Computed values

crystal; space group; case; functional; remark; result; observed
AlSb; F-43m; +2.25% shear strain between [110] and [001]; TASK; -; computed energy band gap 2.02 eV; unstrained AlSb (F-43m): band gap = 1.6 eV
RhAuAg4; Pmmm, #47; -; r²SCAN; -; "longitudinal sound speed in the polycrystalline material 3.812 km s⁻¹; vt (polycrystal) 1.750 km s⁻¹; Debye temperature ΘD from the average sound velocity 229.5 K"; -
IrRhZnAl; F-43m, #216; (110) in-plane biaxial strain of -2.4%, no out-of-plane cell relaxation; HSE; -; lowest zone-centre optic mode frequency (negative when imaginary) 199.7 cm^-1; -
HgBe4S5; I-4m2, #119; -; GGA-PBEsol; doubtful; harmonic mean of the directional hole effective masses 0.610 m₀; -
WCo5; P-62m; on the lattice of CuCo5; GGA-PBEsol; -; "mean density of states in a window of roughly ±0.2 eV centred on EF 1.058 states/eV per atom; electron spin polarization in an energy window around EF -20.29 %; maximum spin magnetic moment on a single atom 0.795 Bohr magnetons"; -
Mg6HfZr2In3; C2/m, #12; -; GGA-PBEsol; -; compression modulus 72 GPa; -
AgZnPO4; I-4, #82; -; MACE-MPA-0 (machine-learned potential); -; formation energy per atom -1.77 eV per atom; -
Ti4PtLi; P4/mmm, #123; -; rev-vdW-DF2; -; mean density of states in a window of roughly ±0.2 eV centred on EF 0.578 states/eV per atom; -
TaSi2C3; P3m1, #156; -; HSEsol; -; mean density of states in a window of roughly ±0.2 eV centred on EF 0.266 states/eV per atom; -
Pd3Te2; R32, #155; -; r²SCAN+SOC; -; mean density of states in a window of roughly ±0.4 eV centred on EF 0.357 states/eV per atom; -
Cs2Pt3Se4; Fmmm, #69; -; HSE; -; computed minimum direct band gap 2.469 eV; -
Cs4Ca4SbPAs2; I4mm, #107; -; GGA-PBEsol; -; "average electronic part of the relative permittivity 6.250; zero-frequency electronic refractive index (directional average) 2.500; Δn (ne − no) -0.056"; -
Ta3P5; Cmcm, #63; (010) in-plane biaxial strain of +3%, no out-of-plane cell relaxation; TM; -; computed energy band gap 0.00 eV; -
AlSiS; R-3m, #166; (0001) in-plane biaxial strain of +1.5%, no out-of-plane cell relaxation; HSE06+D3(BJ); -; computed energy band gap 1.85 eV; -
CaYCu4; F-43m, #216; -; LDA; -; cell volume per atom 15.7 Å^3/atom; -
CsAlC2O6; R-3; -; GGA-PBEsol; -; computed energy band gap 4.66 eV; -
InAl3P2SbAs; Amm2, #38; at 6 GPa; HSE; -; computed minimum direct band gap 0.650 eV; -
ZnIn2S2Se2; P1, #1; -; GGA-PBEsol; -; "harmonic mean of the directional hole effective masses 0.290 m₀; Hill-averaged shear modulus GH 19.35 GPa; Hill Young's modulus EH 49.06 GPa; Poisson's ratio (Voigt–Reuss–Hill average) 0.268; longitudinal sound speed in the polycrystalline material 3.524 km s⁻¹"; -
LiNbO3-type ZnTiO3; R3c; -; rev-vdW-DF2; -; cell volume per atom 10.4 Å^3/atom; -
Ti2InN; C2/m; -; SG4; -; cell volume per atom 14.1 Å^3/atom; -
Zr3ZnC; Pm-3m; -; HSE; -; cell volume per atom 18.2 Å^3/atom; -
PdIr7Si4; I-42m; -; GGA-PBEsol; -; "mean density of states in a window of roughly ±0.4 eV centred on EF 0.681 states/eV per atom; Hill-averaged shear modulus GH 74.32 GPa; Hill Young's modulus EH 203.8 GPa; C11 453.8 GPa; C12 171.3 GPa; C13 164.8 GPa"; -
CdTl2Cl2; I4/mmm, #139; -; r²SCAN; -; computed energy band gap 2.08 eV; -
Cu2SO; Fmmm, #69; -; MS1; -; mean density of states in a window of roughly ±0.4 eV centred on EF 0.473 states/eV per atom; -